According to HSE06, intermetallic NiCo₆Ag (P4/mmm, no. 123) (at 6 GPa) (remark: doubtful: the cell isn't fully relaxed) has a density of states within about 0.2 eV of the Fermi level of 0.280 states/eV per atom, a spin polarisation near the Fermi level of -36.55 % and a largest spin moment on one atom of 2.123 μB.

According to LDA+SOC, intermetallic Ir₃Pt₄Cu (P4/mmm, no. 123) has a density of states within about 0.2 eV of the Fermi level of 1.280 states/eV per atom.

At the HSE06 level, A15 V₃Au (+1.5% biaxial strain in the (111) plane, other dimensions held) shows a density of states within about 0.2 eV of the Fermi level of 0.610 states/eV per atom.

At the GGA-PBEsol level, lanthanum yttrium arsenide (LaY₃As₄) (Cmmm, no. 65) shows a density of states within about 0.2 eV of the Fermi level of 0.119 states/eV per atom.

At the GGA-PBEsol level, intermetallic IrPd₂ (I4/mmm, no. 139) (at 8 GPa) shows a density of states within about 0.2 eV of the Fermi level of 1.698 states/eV per atom and a mean Fermi velocity of 3.365 10⁵ m/s.

At the TPSS level, yttrium gallium indium nitride (Y₂GaInN₄) (Cmmm, no. 65) (on the lattice of Y2ScInN4) shows a density of states within about 0.2 eV of the Fermi level of 0.026 states/eV per atom.

At the GGA-PBEsol level, Cs2CuTe2 (C2/m) shows a density of states within about 0.2 eV of the Fermi level of 0.408 states/eV per atom.

According to GGA-PBEsol, TbYIn2Al4 (P4/mmm) has a density of states within about 0.2 eV of the Fermi level of 1.093 states/eV per atom, a spin polarisation near the Fermi level of -66.09 %, a shear modulus (Hill average) of 56.12 GPa, a Young's modulus (Hill average) of 134.3 GPa, an elastic constant C11 of 142.2 GPa and an elastic constant C12 of 45.58 GPa.

At the WC level, AgInSn (C2/m) (+2% uniaxial strain along [001]) shows a density of states within about 0.2 eV of the Fermi level of 0.469 states/eV per atom.

At the LAK level, C15 ZrCo2 (Fd-3m) (+1.5% biaxial strain in the (001) plane, other dimensions held) shows a density of states within about 0.2 eV of the Fermi level of 1.282 states/eV per atom.

According to optB88-vdW, SrMg2InGe (I4mm) (at 3 GPa) has a density of states within about 0.2 eV of the Fermi level of 0.256 states/eV per atom.

According to HSE06, ZrTaAg8 (C2/m) has a density of states within about 0.2 eV of the Fermi level of 0.362 states/eV per atom.

At the HISS level, intermetallic Y₂TiAg₆ (P6/mmm, no. 191) shows a density of states within about 0.2 eV of the Fermi level of 0.689 states/eV per atom.

At the r²SCAN level, intermetallic Fe₅Pt₂PdNi₂ (P4/mmm, no. 123) (-1.2% biaxial strain in the (100) plane) shows a density of states within about 0.2 eV of the Fermi level of 0.613 states/eV per atom, a spin polarisation near the Fermi level of -55.43 % and a largest spin moment on one atom of 3.100 μB.

According to BEEF-vdW, Al2ZnN (Cmcm) has a density of states within about 0.2 eV of the Fermi level of 0.203 states/eV per atom.

At the GGA-PBEsol level, titanium bismuth phosphide (Ti₆Bi₂P) (P-62m, no. 189) shows a density of states within about 0.2 eV of the Fermi level of 0.929 states/eV per atom.

At the r²SCAN+rVV10 level, intermetallic CoCu (Pm-3m, no. 221) (at 10 GPa) shows a density of states within about 0.2 eV of the Fermi level of 0.800 states/eV per atom, a mean Fermi velocity of 3.948 10⁵ m/s, a spin polarisation near the Fermi level of -63.29 % and a largest spin moment on one atom of 1.739 μB.

At the r²SCAN+D3(BJ) level, calcium copper oxide (CaCuO₂) (Cmmm, no. 65) (+3% biaxial strain in the (010) plane) shows a density of states within about 0.2 eV of the Fermi level of 0.271 states/eV per atom, an energy relative to the unstrained cell of 18.13 meV/atom and a mean in-plane stress, positive in tension of 8.035 GPa.

At the vdW-DF-cx level, intermetallic ZrIr₆Al (P4/mmm, no. 123) shows a density of states within about 0.2 eV of the Fermi level of 0.867 states/eV per atom.

According to SOGGA11, hafnium niobium tungsten carbide (HfNb₂WC₃) (R3m, no. 160) (at 3 GPa) has a density of states within about 0.2 eV of the Fermi level of 0.367 states/eV per atom.

At the rMS-RPBEl level, hafnium palladium arsenide (Hf₂PdAs₄) (P-4m2, no. 115) shows a density of states within about 0.2 eV of the Fermi level of 0.336 states/eV per atom.

At the HSE06 level, chromium(II) selenide (P6₃/mmc, no. 194) shows a density of states within about 0.2 eV of the Fermi level of 0.171 states/eV per atom, a spin polarisation near the Fermi level of 78.90 % and a largest spin moment on one atom of 3.804 μB. Measurements on it find an ordered moment of 2.9 μB (powder, for Cr, in the basal plane, neutron diffraction).

At the MS-PBEl level, platinum (R-3m, no. 166) shows a density of states within about 0.2 eV of the Fermi level of 1.703 states/eV per atom, a mean Fermi velocity of 3.805 10⁵ m/s and an energy relative to the fcc structure of 44.94 meV/atom.

According to optB86b-vdW+SOC, Re₃S₅Se (P3m1, no. 156) has a density of states within about 0.2 eV of the Fermi level of 0.873 states/eV per atom.